MgHgZnTe3 (P3m1), ε_biax = -4.5% in the (0001) plane, all other strains zero by PBE0@PBE → theoretical smallest direct gap 1.947 eV
Mg2Mn3AlSe8 (R-3m), under biaxial strain of +2% in the (11-20) plane by MACE-MPA-0 (machine-learned potential) → volume 23.6 Å³/atom
NbW3S4Se4 (Pm) by GFN1-xTB (tight binding) → volume 17.6 Å³/atom
Ga7As6Sb (R3m) by PET-OMAD-S (machine-learned potential) → elastic constant C44 31.58 GPa
RuIrGa2 (P4/mmm) by DFT-PBEsol → density of states at the Fermi level 0.357 states/eV per atom, mean Fermi velocity 6.426 10⁵ m/s
SiGe (Pmma) by DFT-PBEsol → transverse speed of sound in a polycrystal 3.772 km/s, elastic Debye temperature 447.4 K
rocksalt barium sulfide, -2% uniaxial deformation along [001] by hybrid DFT (HSE06) → theoretical smallest direct gap 3.199 eV [experimental value: unstrained BaS (NaCl structure, Fm-3m): smallest direct gap 3.94 eV (2 K, at X)]
In2TeSe (R3m) by r2SCAN+D3(BJ) → hole mass (harmonic mean over directions) 0.199 m_e, shear modulus (Hill average) 14.06 GPa, Young's modulus (Hill average) 35.27 GPa, elastic constant C11 62.53 GPa, elastic constant C12 19.14 GPa
SnGeSi (C2/m) by DFT-PBE (remark: doubtful) → density of states within about 0.2 eV of the Fermi level 0.025 states/eV per atom
lithium arsenide (P6_3/mmc) by DFT (LDA) → elastic constant C33 101.8 GPa, elastic constant C44 23.54 GPa, Poisson's ratio (Hill average) 0.169, longitudinal speed of sound in a polycrystal 5.679 km/s, transverse speed of sound in a polycrystal 3.585 km/s, elastic Debye temperature 474.4 K
La3FeAl2O9 (P4/mmm), under biaxial strain of -2.4% in the (001) plane by DFT-PBEsol → strain normal to the (001) plane 1.815 %
MnNbP2 (P-3m1), under 1.5 GPa by AM05 → density of states within about 0.2 eV of the Fermi level 0.559 states/eV per atom, mean Fermi velocity 3.256 10⁵ m/s, spin polarisation near the Fermi level -2.82 %, largest spin moment on one atom 1.679 μB
TiRuP (P-62m), under 2 GPa by DFT-PBEsol → density of states within about 0.2 eV of the Fermi level 0.739 states/eV per atom
Pb2CuMgO4 (P4/mmm) by MACE-MPA-0 (machine-learned potential) → lowest optical phonon at the zone centre (negative if imaginary) -149.0 cm⁻¹
SiSn (Ama2) by DFT-PBEsol → volume 26.9 Å³/atom
MnP-type platinum monogermanide, under biaxial strain of +1.6% in the (001) plane by DFT-PBEsol → density of states within about 0.2 eV of the Fermi level 0.237 states/eV per atom, energy relative to the unstrained cell 5.640 meV/atom, mean in-plane stress, positive in tension 3.622 GPa
In5GaNAs5 (Cm), -0.75% uniaxial deformation along [001] by DFT (LDA) → volume 24.3 Å³/atom
H2CdTiO4 (Pm) by PBE+U → theoretical smallest direct gap 3.067 eV
ZrTi3O8 (P-4m2) by revPBE (remark: doubtful: it includes the strain energy of another functional's geometry) → formation energy -2.98 eV/atom
KNaZn2F6 (Fm-3m), under 6 GPa by HSE03 → theoretical smallest direct gap 5.643 eV
15R-silicon carbide, under biaxial strain of -1% in the (0001) plane by DFT-PBEsol → electron effective mass 0.35 m_e [experimental value: unstrained SiC (15R, R3m): electron mass 1 m_e]
Ag3Sb (Pmmn), under biaxial strain of +2% in the (010) plane by DFT-PBEsol → lattice constant a 4.893 Å, lattice constant b 5.793 Å, lattice constant c 5.356 Å, density 9.741 g/cm³, mean distance to the nearest neighbour 2.890 Å, shortest distance from Sb to its first shell of neighbours 2.898 Å [experimental value: Ag3Sb (Pmmn): a = 4.85, b = 5.99, c = 5.24 Å (diffraction, on the paper's own axes); unstrained Ag3Sb (dyscrasite): density 9.74 g/cm³]
rocksalt boron nitride by GW (G₀W₀@PBE) → theoretical smallest direct gap 6.830 eV [experimental value: BN (hexagonal (layered), P63/mmc): smallest direct gap 6.42 eV (film, 300 K, photocurrent excitation spectroscopy)]
cubic cadmium stannate by MACE-MPA-0 (machine-learned potential) → volume 14.4 Å³/atom [experimental value: Cd2SnO4 (Pbam): volume 12.51 Å³/atom (diffraction)]